Calculated properties

PtNi$_{2}$Cu$_{3}$ in P$\bar{6}$m2, (11$\bar{2}$0) surface, d$_{slab}$ = 7.7 Å; HSE06; magnetic moment per atom 0.23 μB/atom
MoRu$_{2}$, film with its surfaces parallel to the (0001) planes, t ≈ 13 Å, outermost Ru atoms replaced with Fe; WC; magnetic moment per atom 0.83 μB/atom
CoAgCu in C2/m, (110) surface, d$_{slab}$ = 10.1 Å; PBEsol; magnetic moment per atom 0.56 μB/atom
U$_{2}$Ni$_{2}$Sn in P4/mbm, (100) surface, d$_{slab}$ = 6.7 Å; BEEF-vdW; magnetic moment per atom 0.74 μB/atom
Mn$_{2}$Fe$_{2}$CoPd$_{2}$Ni in Fmmm; PBEsol; magnetic moment per atom 1.88 μB/atom
Ru3Co2Ni in P3m1, (11-20) surface, 3.9 Å film; r²SCAN; magnetic moment per atom 0.91 μB/atom
copper(II) tetracyanoborate in C2/m, two-dimensional structure, 2 layers; SOGGA; magnetic moment per atom 0.05 μB/atom
IrRhCo$_{2}$ in I$\bar{4}$m2; HSEsol; magnetic moment per atom 1.20 μB/atom
MgNbCo$_{2}$ in P4/mmm, (110) surface, d$_{slab}$ = 8.6 Å; mBEEF; magnetic moment per atom 0.41 μB/atom
rocksalt PuSb; PBEsol+SOC; magnetic moment per atom 2.33 μB/atom; vs expt.: saturation moment per atom 0.335 μB (magnetization along the easy [100] axis)
Pt$_{2}$NiAg in P4/mmm, (110) surface, d$_{slab}$ = 7.7 Å; optPBE-vdW; magnetic moment per atom 0.31 μB/atom
Co$_{4}$NiAl$_{3}$ in Cmmm; PBEsol; magnetic moment per atom 0.21 μB/atom